DFT results

With revPBE, we obtain for WC-type vanadium nitride an average volume per atom of 9 Å3/atom. In experiments on VN (Fm-3m), the volume is 8.77 Å³/atom (diffraction). With GGA-PBEsol, we obtain for Pd2GeSi [P2_1/m, No. 11] an average volume per atom of 15 Å3/atom.